Simulation summary

formula & symmetry & case & method & remark & result & experiment \\
\hline
VMnAl2 & P4/mmm & - & DFT (r2SCAN) & - & magnetization M 0.83 Bohr magnetons per atom & - \\
orthorhombic Cd4SeSTe2 & Aem2, no. 39 & - & PET-MAD-S 1.6+D3(BJ) (machine-learned potential) & - & volume per atom 30.4 Å^3/atom & - \\
tetragonal MnCo4Ni4 & I4/mmm, no. 139 & - & DFT (r2SCAN) & - & polycrystalline transverse sound velocity 3.207 km s⁻¹; θ_D from the mean sound velocity 480.4 K & - \\
Pb3Be3S2Se4 & Cm & -1.5% uniaxial strain along [010] & DFT (r2SCAN) & - & calculated minimum vertical band gap 1.779 eV & - \\
RhCu4Al5 & C2/m & - & DFT (PBEsol) & - & lowest optical phonon frequency at Γ (imaginary shown as negative) 97.71 cm^-1 & - \\
triclinic Cu2ZnGeS4 & P1, no. 1 & - & hybrid DFT (HSE06) & - & density 4.326 g/cc; mean distance to the closest neighbouring atom 2.261 Å; lattice parameter along the a axis 6.513 Å; length of lattice vector b 6.519 Å; unit cell dimension c 7.538 Å & Cu2ZnGeS4 (orthorhombic, Pmn21): density 4.37 g/cm³ \\
hexagonal URe2 & - & +2% axial strain in the [0001] direction & DFT (r2SCAN) & doubtful & strain energy E_s 3.534 meV/atom & - \\
WTeO6 & P6/mmm & - & DFT (r2SCAN) & - & density 5.787 g/cc; mean distance to the closest neighbouring atom 1.895 Å; lattice parameter along the a axis 7.317 Å; unit cell dimension c 7.566 Å & - \\
monoclinic La4SnAsTe2 & P2/m, no. 10 & - & mBEEF & doubtful: it includes the strain energy of another functional's geometry & formation energy per atom -1.56 eV per atom & - \\
orthorhombic AgMnTiS4 & Imma, no. 74 & -1.5% biaxial strain parallel to (001) & DFT (r2SCAN) & - & magnetization M 0.00 Bohr magnetons per atom & - \\
orthorhombic LuFeGe2 & Cmcm, no. 63 & biaxially strained by -4.5% in the (001) plane, cell otherwise fixed & DFT (r2SCAN) & - & mean distance to the closest neighbouring atom 2.391 Å; shortest Lu–neighbor distance in the first coordination shell 2.943 Å; longest Lu–X distance (X = first-shell neighbor) 3.425 Å & - \\
triclinic C6H16O14 & P-1, no. 2 & - & DFT (LDA) & - & calculated minimum vertical band gap 5.809 eV & - \\
ZnNi5 & Cmmm & -3% uniaxial strain along [100] & DFT (PBEsol) & - & volume per atom 10.6 Å^3/atom & - \\
tetragonal YbNbO4 & I41/amd, no. 141 & - & HLE17 & - & effective mass of electrons 1.18 m_e & - \\
monoclinic NiVO4 & C2/m, no. 12 & +3% uniaxial deformation along [010], cell otherwise fixed & DFT (r2SCAN) & - & calculated VBM–CBM gap 0.00 eV & - \\
Cd3SeTe2 & I-4m2 & on the lattice of Hg3SeTe2 & PET-MAD-S 1.6 (machine-learned potential) & without LO-TO splitting & highest phonon wavenumber at q = 0 (without LO–TO splitting) 161 cm^-1 & - \\
rhombohedral Cs2LuScSe4 & R-3m, no. 166 & - & SevenNet-0 (machine-learned potential) & - & bulk modulus B_0 36 GPa & - \\
Mg3GeS2Se2 & Cmmm & - & PET-OMat-S (machine-learned potential) & - & arithmetic mean of the Voigt and Reuss shear moduli 41.97 GPa; Hill-averaged Young's modulus 103.7 GPa; Poisson's ratio ν_H in the Hill approximation 0.235; longitudinal sound speed in the polycrystalline material 5.652 km s⁻¹; polycrystalline transverse sound velocity 3.325 km s⁻¹; θ_D from the mean sound velocity 403.5 K & - \\
orthorhombic Mn3Pt4Ni4 & Immm, no. 71 & - & N12 & not the ground state & electronic density of states near the Fermi level (within about 0.4 eV) 1.395 states/eV per atom; degree of spin polarisation around E_F 12.71 %; largest single-site spin moment (m_max) 3.091 Bohr magnetons & - \\
trigonal Al6Te2Se3S & P3m1, no. 156 & - & r²SCAN+D3(BJ) & - & formation energy per atom -0.68 eV per atom & - \\
Nb2V3N5 & P-6m2 & - & DFT (LDA) & doubtful: it includes the strain energy of another functional's geometry & formation energy per atom -1.51 eV per atom & - \\
Nb2Ti3Mo4 & P-3m1 & - & TM & doubtful: it includes the strain energy of another functional's geometry & formation energy per atom -0.09 eV per atom & - \\
BaIr2In9 & P6/mmm & - & DFT (r2SCAN) & - & lattice parameter along the a axis 8.927 Å; unit cell dimension c 4.327 Å; density 8.648 g/cc; mean distance to the closest neighbouring atom 2.852 Å & a = 8.855, c = 4.27 Å (293 K, diffraction) \\
tetragonal Rb2TiF5 & P4/mmm, no. 123 & - & rMS-RPBEl & - & electronic density of states near the Fermi level (within about 0.2 eV) 0.277 states/eV per atom; degree of spin polarisation around E_F 100 %; largest single-site spin moment (m_max) 0.921 Bohr magnetons & - \\